| Formula | Space group | System | Theory | Result | measured |
|---|---|---|---|---|---|
| polar orthorhombic ZrO₂ | - | - | DFT (PBEsol) | ΔHf -3.5 eV atom⁻¹ | ZrO2 (baddeleyite, P21/c): formation enthalpy -1097.5 kJ/mol (298.15 K) |
| Ge2 Si5 Sn1 | Pmm2 | ε_biax = -1.2% in the (100) plane | PET-OMat-S (machine-learned potential) | lowest q = 0 optical phonon frequency ν_opt (minus sign if imaginary) 68.00 cm-1 | - |
| Al4 Mo1 | I4/m | keeping the CoAl₄ lattice | HSE06 hybrid DFT | DOS near EF (about ±0.2 eV) 0.479 states/eV per atom | - |
| TiPdGe | P63/mmc | - | SCAN+rVV10 | atomic volume 15 A^3/atom | TiPdGe (P-62m): volume 15.52 Å³/atom (293 K, diffraction) |
| O1 S7 Sn4 | P1 | - | HSE06 hybrid DFT | computed energy band gap 2.6 eV | - |
| NaScCdH6 | P-6 | - | DFT (PBEsol) | bulk modulus B0 45 GPa | - |
| Ge1 Hg2 P4 Sn1 | I4̄ | - | DFT (PBEsol) | bulk modulus B0 70 GPa | - |
| Hf2 S3 Se3 Ti1 | P1 | - | PET-OMAD-S+D3(BJ) (machine-learned potential) | atomic volume 20 A^3/atom | - |
| Al2 C2 Ti3 V1 | P3m1 | - | r2SCAN meta-GGA | ΔHf -0.8 eV atom⁻¹ | - |
| Al2 In2 N7 Sc3 | R3̄m | ε_biax = +2% in the (0001) plane | PET-OMat-S (machine-learned potential) | E(ε) − E(0) 12.29 meV per atom; average in-plane normal stress (+ tensile, − compressive) 8.582 GPa | - |
| Al1 Au2 Pt1 | I4/mcm | - | optB88-vdW | DOS near EF (about ±0.4 eV) 0.371 states/eV per atom | - |
| Al1 Mg2 O6 Ta1 | Fm3̄m | - | SevenNet-0 (machine-learned potential) | ΔHf -2.5 eV atom⁻¹ | - |
| Ge1 La1 P1 Ru2 | I4mm | ε_biax = +2% in the (001) plane | r2SCAN meta-GGA | atomic volume 18 A^3/atom | - |
| zinc-blende ZnS | F4̄3m | ε_biax = +2% in the (110) plane | r2SCAN meta-GGA | crystal density 4.037 g/cc; mean nearest-neighbour (NN) spacing 2.345 Å; d_min(S–first shell) 2.345 Å; longest S bond length in the first coordination shell 2.362 Å; out-of-plane strain normal to (110) -1.409 % | unstrained ZnS (sphalerite, F-43m): density 4.04 g/cm³ (298 K) |
| Ag1 Al2 V1 | P4/mmm | - | AM05 | atomic volume 15 A^3/atom | - |
| F6 Ge1 Hg1 | R3̄ | - | AM05 | harmonic mean of the directional hole effective masses 2.801 m_e | - |